Simulation summary

| Formula | Symmetry | System | Method | Remark | Result | experiment |
|---|---|---|---|---|---|---|
| MgZrAg | P4/nmm | - | EAM (force field) | doubtful: it relaxed to a cell whose proportions differ from the given one's by over 8%; without LO-TO splitting | highest zone-center phonon 255 cm⁻¹ | - |
| Pb2CdSn3Se6 | C2/m | - | MACE-MPA-0 (machine-learned potential) | - | volume 28.1 Å³ per atom | - |
| Ga2Y3N5 | R3m | - | MACE-MPA-0 (machine-learned potential) | - | bulk modulus 99 GPa | - |
| monoclinic NO2 | P21/c | - | DD-RSH-CAM | - | calculated smallest direct gap 7.350 eV | - |
| anti-ReO3-type sodium nitride | - | - | DFT (PBEsol) | - | volume 26.0 Å³ per atom | volume = 26.37 Å³/atom (293 K, diffraction) |
| WAl3 | P4/mmm | - | DFT (PBEsol) | - | elastic constant C11 274.4 GPa; elastic constant C12 86.45 GPa; elastic constant C13 56.97 GPa; elastic constant C33 244.2 GPa; elastic constant C44 63.71 GPa | - |
| TiPd7 | Fm-3m | +3% biaxial strain parallel to (001) | GFN1-xTB (tight binding) | - | lowest optical phonon at the zone centre (negative if imaginary) 26.84 cm⁻¹ | - |
| CaPd3B | P4mm | - | HSE06 hybrid DFT | - | formation energy -0.66 eV per atom | - |
| ordered Mg0.5Zn0.5S | I-42d | - | HSE06 hybrid DFT | - | calculated band gap 3.89 eV | - |
| Ag2SiS3 | C2/c | - | HSE06 hybrid DFT | - | formation energy -0.39 eV per atom | - |
| ordered Sr0.5Ca0.5Br | R-3m | - | HSE06 hybrid DFT | - | formation energy -1.54 eV per atom | - |
| Sr2AuAs | R3m | - | DFT (PBEsol) | - | bulk modulus 32 GPa | - |
| Sr2HfS4 | I4/mmm | - | DFT (PBEsol) | - | volume 25.1 Å³ per atom | - |
| Ta5V | P4/mmm | - | r2SCAN meta-GGA | - | lowest optical phonon at the zone centre (negative if imaginary) 55.12 cm⁻¹ | - |
| Rb2NaP | P6_3/mmc | +0.75% biaxial strain parallel to (0001) | PET-OMAD-S (machine-learned potential) | - | lowest optical phonon at the zone centre (negative if imaginary) 53.87 cm⁻¹ | - |
| AgInSnO4 | I-4 | - | SevenNet-0 (machine-learned potential) | - | formation energy -1.10 eV per atom | - |
| ordered InAs0.75P0.25 | Cm | - | TPSSh | - | calculated band gap 0.50 eV | - |
| Mg2Nb2Zr | I4/mmm | using the Mg2Hf2Zr cell parameters | r2SCAN meta-GGA | without LO-TO splitting | highest zone-center phonon 225 cm⁻¹ | - |
| InGa2P3 | I-4m2 | +3% biaxial strain parallel to (001) | r2SCAN meta-GGA | - | strain normal to the (001) plane -2.866 % | - |
| Ba2MgTe2Cl2 | I4/mmm | - | GW (G₀W₀@HSE06) | - | calculated smallest direct gap 3.441 eV | - |
| CuMnAs | P4/nmm | -2% biaxial strain parallel to (001) | BLYP | not the ground state | calculated band gap 0.00 eV | - |
| AsSeCl | P3m1 | at 1 GPa | HSE06+D3 | - | calculated band gap 1.69 eV | - |
| Na3BiSe4 | I-42m | - | DFT (PBEsol) | - | formation energy -0.53 eV per atom | - |
| LaPt3Al2 | P6/mmm | +2.25% shear strain between [0001] and [11-20] | vdW-DF-C09 | - | density of states within about 0.2 eV of the Fermi level 0.333 states/eV per atom; energy relative to the unstrained cell 2.015 meV/atom; shear stress 1.566 GPa | - |
| Cd5HgSSe5 | R3 | - | r2SCAN meta-GGA | - | volume 28.4 Å³ per atom | - |
| TaSn3S5Te2Se | Pm | - | r2SCAN meta-GGA | doubtful: it includes the strain energy of another functional's geometry | energy of mixing from TaSn3S5Se3 and TaSn3S5Te3 in the Pm structure 4.834 meV/atom | - |
| Ag2CdPbO4 | I-42m | - | DFT (PBEsol) | - | lowest optical phonon at the zone centre (negative if imaginary) 19.23 cm⁻¹ | - |
| GaAl4As2Bi3 | I-4m2 | - | r2SCAN meta-GGA | - | electron effective mass 0.03 electron masses | - |
| TiTaW2 | F-43m | - | HSE06 hybrid DFT | doubtful: it includes the strain energy of another functional's geometry | formation energy 0.00 eV per atom | - |
| ZrTiPd | P4/nmm | -1.6% biaxial strain parallel to (001) | EAM (force field) | doubtful: it relaxed to a cell whose proportions differ from the given one's by over 8% | lowest optical phonon at the zone centre (negative if imaginary) 86.47 cm⁻¹ | - |
| Bi2S2Se | Immm | - | TASK | - | calculated smallest direct gap 1.722 eV | - |
| Ru5Cu3 | Amm2 | - | r2SCAN meta-GGA | - | density of states within about 0.2 eV of the Fermi level 1.075 states/eV per atom | - |